DFT results

- chalcopyrite ZnGeAs2: DFT (PBE) elastic constant C33 93.0 GPa, elastic constant C44 48.3 GPa, elastic constant C66 47.3 GPa
- CrAs [Pnma]: PBE+D3 elastic constant C33 176 GPa, elastic constant C44 58.1 GPa, elastic constant C66 134 GPa
- pyrite-type NiS2 [Pa-3]: r²SCANh elastic constant C33 187 GPa, elastic constant C44 70.1 GPa, elastic constant C66 70.1 GPa
- uvarovite (Ca3Cr2Si3O12): PBE0 elastic constant C33 310 GPa, elastic constant C44 87.0 GPa, elastic constant C66 87.0 GPa [expt.: C44 = 84 GPa (uvarovite, garnet, single crystal, 298 K)]
- diaspore (AlO(OH)): rVV10 elastic constant C33 250 GPa, elastic constant C44 89.8 GPa, elastic constant C66 116 GPa
- YCu2 [Imma]: BLYP elastic constant C33 89.8 GPa, elastic constant C44 19.0 GPa, elastic constant C66 14.8 GPa
- β-K2SO4: DFT-LDA elastic constant C33 72.5 GPa, elastic constant C44 13.5 GPa, elastic constant C66 23.2 GPa
- YB6 [Pm-3m]: r²SCAN+D4 elastic constant C33 490 GPa, elastic constant C44 39.5 GPa, elastic constant C66 39.5 GPa
- NaCl-type BaSe: HSE06 hybrid DFT elastic constant C33 85.3 GPa, elastic constant C44 16.7 GPa, elastic constant C66 16.7 GPa
- rock-salt CaSe [Fm-3m]: SCAN elastic constant C33 118 GPa, elastic constant C44 29.8 GPa, elastic constant C66 29.8 GPa
- rock-salt YS [Fm-3m]: revTPSS elastic constant C33 250 GPa, elastic constant C44 22.8 GPa, elastic constant C66 22.8 GPa [expt.: C44 = 30 GPa]
- euclase (BeAlSiO4(OH)): HSEsol elastic constant C33 331 GPa, elastic constant C44 109 GPa, elastic constant C66 84.2 GPa
- chalcopyrite-type ZnSiP2: LAK elastic constant C33 150 GPa, elastic constant C44 80.0 GPa, elastic constant C66 76.7 GPa
- alunite (KAl3(SO4)2(OH)6): BEEF-vdW elastic constant C33 49.4 GPa, elastic constant C44 33.4 GPa, elastic constant C66 60.7 GPa
- Na3Li(SO4)2·6H2O [R3c]: r2SCAN meta-GGA elastic constant C33 58.1 GPa, elastic constant C44 14.4 GPa, elastic constant C66 16.9 GPa
- C11b MoSi2: MS2 elastic constant C33 530 GPa, elastic constant C44 205 GPa, elastic constant C66 202 GPa [expt.: C33 = 514.5 GPa, C44 = 207 GPa (C11b, single crystal, 0 K values), C66 = 193.6 GPa]
- hcp Os: BEEF-vdW elastic constant C33 803 GPa, elastic constant C44 250 GPa, elastic constant C66 252 GPa [expt.: C33 = 819.9 GPa (single crystal, 300 K), C44 = 259.2 GPa (single crystal, 300 K), C66 = 268 GPa (single crystal)]
- Ti2GeC MAX phase: revPBE elastic constant C33 277 GPa, elastic constant C44 111 GPa, elastic constant C66 102 GPa
- half-Heusler HfCoSb: DFT (PBEsol) elastic constant C33 300 GPa, elastic constant C44 79.3 GPa, elastic constant C66 79.3 GPa
- Mg3Al2Si3O12 [Ia-3d]: vdW-DF3-opt2 elastic constant C33 285 GPa, elastic constant C44 86.8 GPa, elastic constant C66 86.8 GPa [expt.: C44 = 92 GPa (pyrope, single crystal, 298 K, adiabatic)]
- rock-salt LiCl [Fm-3m]: r2SCAN meta-GGA elastic constant C33 63.3 GPa, elastic constant C44 27.0 GPa, elastic constant C66 27.0 GPa [expt.: C44 = 24.9 GPa (300 K)]
- PrAlO3 [R-3c]: optB88-vdW elastic constant C33 404 GPa, elastic constant C44 121 GPa, elastic constant C66 112 GPa
- K2Mg(CO3)2 [R-3m]: rVV10 elastic constant C33 66.8 GPa, elastic constant C44 9.7 GPa, elastic constant C66 59.4 GPa
- ZrGeO4 [I41/a]: DFT-LDA elastic constant C33 354 GPa, elastic constant C44 82.2 GPa, elastic constant C66 97.7 GPa
- α-Sn: B3LYP elastic constant C33 60.8 GPa, elastic constant C44 31.9 GPa, elastic constant C66 31.9 GPa [expt.: C44 = 36 GPa (gray tin (α), single crystal)]
- Bi12SiO20 [I23]: vdW-DF-cx elastic constant C33 134 GPa, elastic constant C44 27.8 GPa, elastic constant C66 27.8 GPa [expt.: C44 = 24.7 GPa (cubic, single crystal, 298 K)]
- rock-salt MgO: DFT (PBE) elastic constant C33 268 GPa, elastic constant C44 141 GPa, elastic constant C66 141 GPa [expt.: C44 = 157.1 GPa (cubic, single crystal)]
- C15 ZrCr2 [Fd-3m]: RPBE elastic constant C33 239 GPa, elastic constant C44 59.2 GPa, elastic constant C66 59.2 GPa
- spessartine (Mn3Al2Si3O12): DFT (PBE) elastic constant C33 268 GPa, elastic constant C44 77.7 GPa, elastic constant C66 77.7 GPa [expt.: C44 = 95.2 GPa (spessartite, garnet, single crystal, 298 K, 95 mol% spessartite)]
- eitelite Na2Mg(CO3)2: r²SCAN+D3 elastic constant C33 113 GPa, elastic constant C44 27.0 GPa, elastic constant C66 70.8 GPa
- delta′-LiAl3: PBE0 elastic constant C33 151 GPa, elastic constant C44 30.9 GPa, elastic constant C66 30.9 GPa
- Ca3Ga3TaSi2O14 [P321]: optB88-vdW elastic constant C33 216 GPa, elastic constant C44 28.3 GPa, elastic constant C66 38.8 GPa [expt.: C33 = 227.3 GPa (296 K, at constant electric field), C44 = 41.5 GPa (impedance and pulse-echo), C66 = 44.2 GPa (langasite type, single crystal, 298 K, resonance-antiresonance)]